Relaxed structures from a DFT study of interstitial F in MgO (Fm-3m)

They can include metastable forms and reference structures, such as a clean host or a free molecule. Learned potentials proposed many of the starting structures, and made any amorphous part.

A periodic cell (FMg39O39, charge +3), relaxed in HSE06 with forces of up to 0.13 eV/Å left:
79
Lattice="-6.306 4.204 6.306 -6.306 -6.306 4.204 6.306 4.204 6.306" pbc="T T T"
Mg -0.02 -0.016 0.019
O -2.126 -2.135 2.082
Mg -2.132 -0.029 2.087
O -0.027 -0.027 2.113
Mg -2.12 -2.135 4.05
Mg -4.241 -4.237 4.125
Mg -4.234 -0.006 4.2
O -2.127 -0.041 4.22
Mg -0.01 -0.017 4.21
O -4.222 2.088 4.208
Mg -2.132 2.111 4.197
O -0.013 2.086 4.185
O -4.217 -2.15 4.256
Mg 2.063 2.073 4.28
O -1.746 -1.743 6.222
Mg -6.447 -4.253 6.311
F -4.338 -4.329 6.309
O -6.391 -2.139 6.303
Mg -4.48 -1.964 6.307
Mg -6.379 0.03 6.298
O -4.226 -0.004 6.304
O 0.013 0.012 6.3
Mg -2.136 0.19 6.306
O -6.34 2.097 6.293
Mg -4.252 2.098 6.297
O -2.124 2.13 6.302
Mg -0.003 2.101 6.303
O 2.094 2.099 6.302
O -4.237 4.203 6.328
Mg -2.131 4.163 6.298
O -0.019 4.189 6.311
Mg 2.07 4.193 6.336
O 4.175 4.184 6.328
O -2.653 -2.656 6.355
O -8.434 -2.108 8.418
Mg -6.368 -2.125 8.428
O -4.224 -2.138 8.369
Mg -8.427 -0.036 8.378
O -6.338 -0.03 8.403
Mg -4.239 -0.007 8.416
O -2.127 -0.046 8.383
Mg -0.017 -0.023 8.388
Mg -6.328 2.068 8.386
O -4.232 2.056 8.405
Mg -2.117 2.079 8.416
O -0.013 2.064 8.412
Mg 2.075 2.071 8.382
Mg -4.255 4.068 8.416
O -2.141 4.128 8.411
Mg 0.027 4.129 8.415
O 2.088 4.161 8.427
Mg -2.12 -2.114 8.562
Mg -6.298 -0.029 10.498
O -4.219 -0.03 10.505
Mg -2.132 -0.015 10.52
O -0.015 -0.028 10.524
O -6.335 2.074 10.515
Mg -4.202 2.066 10.498
O -2.13 2.061 10.5
Mg -0.061 2.065 10.493
Mg -2.128 4.143 10.519
O -4.218 4.196 10.489
O -0.026 4.175 10.51
O -2.141 6.299 10.465
Mg 0.002 6.28 10.516
O -8.446 -0.015 10.56
Mg -8.259 -0.272 12.612
O -6.302 -0.019 12.613
Mg -4.204 -0.046 12.614
O -2.146 -0.039 12.623
Mg -6.109 2.075 12.608
O -4.166 2.084 12.607
Mg -2.135 2.083 12.61
Mg -4.206 4.203 12.608
O -2.131 4.197 12.592
Mg -2.121 6.285 12.631
O -6.346 2.079 14.688
Mg -4.199 2.078 14.724
O -4.217 4.181 14.708
